[DFT-LDA] Fe2Ge3 (P-4c2, tetragonal): ΔEf = -0.21 eV/atom
[evGW0] Sn2Ta2O7 (Fd-3m), on the r2SCAN structure: calculated bandgap energy = 2.81 eV
[r2SCAN meta-GGA] GGG (gadolinium gallium garnet): bulk modulus = 173 GPa; vs measured: bulk modulus = 171.9 GPa (garnet, single crystal, 298 K, Hill average of single-crystal constants, adiabatic, ultrasonic pulse)
[DFT (PBEsol)] rock-salt NaCl (Fm-3m): maximum Gamma-point phonon wavenumber with the LO-TO correction = 255 cm⁻¹, νLO(Γ) = 255 cm⁻¹; vs measured: zone-centre LO phonon = 264 cm⁻¹ (NaCl structure, 80 K, inelastic neutron scattering)
[r²SCAN+rVV10, corrected for spin-orbit coupling] ordoñezite (zinc antimonate): ΔEf = -1.66 eV/atom
[r²SCAN+D3] T′-Nd2CuO4 (I4/mmm): volume = 13.5 Å^3/atom; vs measured: volume = 13.45 Å³/atom (20 K, diffraction)
[MS2] CdSiP2 (I-42d): elastic stiffness c33 = 112 GPa, elastic stiffness c44 = 57.3 GPa, elastic stiffness c66 = 54.9 GPa
[PBE0] Fe2BP3O12 (P63/m, hexagonal) (remark: in its own antiferromagnetic order): net magnetization = 0.00 μB/atom